Calculations on rubidium cadmium fluoride (RbCdF3) (Pm-3m) with SevenNet-0 (machine-learned potential) yield a volume per atom of 18 Å³/atom.
Calculations on cubic perovskite BTO with PET-MAD-S 1.6 (machine-learned potential) yield a volume per atom of 13 Å³/atom. Measurements on BaTiO3 (Pm-3m) find a volume of 13.61 Å³/atom (diffraction).
Calculations on WMoSi4 (C2/m) ((001) plane strained biaxially by +2.25%) with MACE-MPA-0 (machine-learned potential) yield a volume per atom of 14 Å³/atom.
With PET-OMat-S (machine-learned potential), we obtain for Al4P2AsBi (Pmm2) (1.5 GPa) a volume per atom of 24 Å³/atom.
With SevenNet-l3i5 (machine-learned potential), we obtain for HfTi3S8 (Cm) a volume per atom of 21 Å³/atom.
With rev-vdW-DF2, we obtain for WMo2VS8 (Imm2) a volume per atom of 18 Å³/atom.
With DFT-LDA, we obtain for YPdGe (F-43m) a volume per atom of 21 Å³/atom.
With DFT (PBEsol), we obtain for TaNbSb2O10 (Pm) ((001) plane strained biaxially by +1.2%) a volume per atom of 14 Å³/atom.
Calculations on aluminum antimonate (AlSbO4) (P3121) ((0001) plane strained biaxially by +3%) with PET-OMAD-S (machine-learned potential) yield a volume per atom of 16 Å³/atom.
Calculations on YAlGa2N4 (I-4) with DFT (PBEsol) yield a volume per atom of 13 Å³/atom.
Calculations on Cu2InGaSe4 (I-4) with DFT-LDA yield a volume per atom of 22 Å³/atom.
With DFT (PBE), we obtain for VNbCSi (R3m) ((0001) plane strained biaxially by -1%) a volume per atom of 13 Å³/atom.
Calculations on Ni4AgCuSn2 (R-3m) with DFT (PBE) yield a volume per atom of 14 Å³/atom.
Calculations on MoC (F-43m) with DFT-LDA yield a volume per atom of 12 Å³/atom.
With rSCAN, we obtain for MnAu2 (I4/mmm) ((001) plane strained biaxially by +2.4%) a volume per atom of 17 Å³/atom.
With SevenNet-l3i5 (machine-learned potential), we obtain for In2GaAlAs4 (Pm) ((100) plane strained biaxially by -1.5%) a volume per atom of 26 Å³/atom.
Calculations on CsSnBr2I (Amm2) (+2% [001] uniaxial strain) with PET-MAD-S 1.6 (machine-learned potential) yield a volume per atom of 43 Å³/atom.
Calculations on InGa2Al3N6 (P3m1) (-2% [0001] uniaxial strain) with DFT (PBEsol) yield a volume per atom of 11 Å³/atom.
Calculations on Hf2ZrSnS8 (I-42m) with DFT (PBE) yield a volume per atom of 21 Å³/atom.
With DFT (PBEsol), we obtain for Ba2ZrTiO6 (Fm-3m) (starting from the R3m structure) a volume per atom of 14 Å³/atom.
With PET-MAD-S 1.6 (machine-learned potential), we obtain for Ta3Nb2Ru5 (P4/mmm) ((110) plane strained biaxially by -2%) (remark: doubtful: it relaxed to a cell whose proportions differ from the given one's by over 8%) a volume per atom of 16 Å³/atom.
With MACE-MPA-0 (machine-learned potential), we obtain for orthorhombic perovskite cadmium metastannate a volume per atom of 13 Å³/atom.
Calculations on Ba2RuNbO6 (P4/mmm) (1.5 GPa) with PET-OMat-S (machine-learned potential) yield a volume per atom of 14 Å³/atom.
With DFT (PBEsol), we obtain for Ta3NbC4 (C2/m) (+0.8% [010] uniaxial strain) a volume per atom of 11 Å³/atom.